| formula | space group | case | method | remark | result | expt. |
|---|---|---|---|---|---|---|
| HfNbLiCuSn$_{4}$ | Pmm2 | - | rSCAN | doubtful: it includes the strain energy of another functional's geometry | E$_{f}$ -0.17 eV atom⁻¹ | - |
| Ru$_{4}$Ni$_{5}$ | I4/mmm | - | DFT (r2SCAN) | - | bulk modulus K 266 GPa | - |
| HfZrTi2Mn2Ru2 | P-4m2 | - | DFT (PBEsol) | without LO-TO splitting | highest optical phonon frequency at Γ 288 cm-1 | - |
| Pb$_{3}$CdSe$_{4}$ | P4/mmm | +2% (100) biaxial strain, out-of-plane dimension fixed | DFT (r2SCAN) | - | average nearest-neighbor distance ⟨d$_{NN}$⟩ 2.950 Å; d$_{min}$(Cd–first shell) 2.853 Å; maximum first-shell bond length around cadmium 3.078 Å | - |
| Ca$_{2}$AlNS$_{2}$ | Cmc2$_{1}$ | - | DFT (PBEsol) | - | direction-averaged hole mass m$_{h}$ (harmonic mean) 1.821 m₀ | - |
| TiV$_{2}$CrC$_{4}$ | R3m | -0.75% biaxial strain parallel to (0001) | DFT (r2SCAN) | - | lattice parameter a 2.923 Å; lattice parameter c 29.05 Å; ρ$_{calc}$ 5.789 g/cc; average nearest-neighbor distance ⟨d$_{NN}$⟩ 2.063 Å; d$_{min}$(Ti–first shell) 2.119 Å; maximum first-shell bond length around titanium 2.125 Å | - |
| Y2Mn2Ga2B | C2/m | +1% biaxial strain in the (100) plane | HISS | doubtful: it relaxed to a cell whose proportions differ from the given one's by over 8% | electronic DOS in a window of about ±0.2 eV centered on the Fermi energy 0.253 states/eV per atom; strain energy per atom 1.892 meV/atom; average in-plane stress (σ$_{xx}$ + σ$_{yy}$)/2 (tensile > 0) 1.826 GPa | - |
| In$_{2}$Ga$_{2}$B$_{4}$AsP$_{7}$ | P1 | P1-ordered, unlike-pair fraction 32% | HLE16 | doubtful: a label or description may not fit the structure that was computed | calculated lowest direct bandgap 1.084 eV | - |
| Nb3Ru4Ag | I4/mmm | - | DFT (PBEsol) | - | lowest optical-branch frequency at the BZ center (negative for an imaginary mode) 87.65 cm-1 | - |
| ordered PbMgSe$_{0.5}$Te$_{1.5}$ | P$\bar{4}$m2 | - | MS1 | - | mean atomic volume 37.7 Å3/atom | - |
| Sr$_{2}$Bi$_{2}$O$_{2}$Se$_{3}$ | C2/m | - | hybrid DFT (HSE06) | - | mean atomic volume 24.8 Å3/atom | Sr2Bi2O2Se3 (P21/c): volume = 24.33 Å³/atom (295 K, diffraction) |
| Ni$_{9}$ZnP$_{2}$ | P4/mmm | - | DFT (PBEsol) | - | bulk modulus K 224 GPa | - |